Computed values

Within DFT-LDA, ScInAlN<sub>3</sub> in #107 (-1% uniaxial strain along [110]) is found to have a calculated smallest direct gap of 0.834 eV.

Measurements on unstrained Si (Cmcm) find a smallest direct gap of 1.51 eV (single crystal, optical absorption). Within GFN1-xTB (tight binding), open-framework Si (Si24) in Cmcm (-1.5% biaxial strain in the (100) plane) is found to have a calculated smallest direct gap of 0.453 eV.

Within PBE0@PBE, MgCdHfGeO<sub>6</sub> in #146 is found to have a calculated smallest direct gap of 5.470 eV.

GaB<sub>2</sub>N<sub>3</sub> in #44 (+0.8% biaxial strain in the (001) plane) was studied in HSE06@PBE, where its calculated smallest direct gap equals 4.529 eV.

zincblende Si<sub>0.5</sub>Ge<sub>0.5</sub> was studied in HSE06 hybrid DFT, where its calculated smallest direct gap equals 2.211 eV.

Within GFN1-xTB (tight binding), a 2D form of MoSe<sub>2</sub> is found to have a calculated smallest direct gap of 1.302 eV.

ordered Mg<sub>0.5</sub>Cd<sub>0.5</sub>Te in #156 (+1.5% uniaxial strain along [11-20]) was studied in PBE0@PBE, where its calculated smallest direct gap equals 2.865 eV.

Within HSE06@PBE, a 2D form of HgGeCl<sub>6</sub> is found to have a calculated smallest direct gap of 3.798 eV.

Within DFT-LDA, LiLaSb2O7 in I-4m2 (-4.5% biaxial strain in the (001) plane, other dimensions held) is found to have a calculated smallest direct gap of 0.806 eV.

Within PW91, SrCaTi<sub>2</sub>O<sub>6</sub> in #63 (-1% biaxial strain in the (001) plane) is found to have a calculated smallest direct gap of 2.091 eV.

SnSi<sub>2</sub> in #156 was studied in PBE0, where its calculated smallest direct gap equals 1.177 eV.

Experimentally, unstrained CuCl (F-43m) has a band gap of 3.4 eV (direct). β-CuCl (-0.8% uniaxial strain along [1-100]) was studied in r2SCANh, where its calculated smallest direct gap equals 1.869 eV.